According to hybrid DFT (HSE06), α-zinc silicate has a volume of 13 A^3/atom. When it is measured, the volume is 12.52 Å³/atom (diffraction).
According to r2SCAN+U, MoMn3O6 [R-3] has a mass density of 5.03 g/cm^3 and a decomposition energy (negative if stable) of 63 meV per atom.
According to DFT (r2SCAN), Sc2MgSiN4 [P21/m] has a mass density of 3.60 g/cm^3 and a cohesive energy of 5.67 eV atom⁻¹.
According to hybrid DFT (HSE06), V2SiO6 [P42/mnm] has a HSE06 Young's modulus of 416 GPa, a shear modulus μ of 164.9 GPa and a bulk modulus calculated with the HSE06 hybrid functional of 288 GPa.